How well do first-principles methods describe BaPt2S3 (P41212)?

Lattice constant c. Calculations give 12.43 Å with GGA-PBE. Measurements give 12.349 Å (diffraction).

Volume. Calculations give 23.36 Å³/atom with PET-OMAD-S (machine-learned potential), 24.55 Å³/atom with SevenNet-l3i5 (machine-learned potential), 23.98 Å³/atom with HSE, 24.36 Å³/atom with GGA-PBE and 23.97 Å³/atom with r²SCAN. Measurements give 23.55 Å³/atom (diffraction).

Lattice constant a. Calculations give 6.876 Å with GGA-PBE. In the lab it is 6.765 Å (diffraction).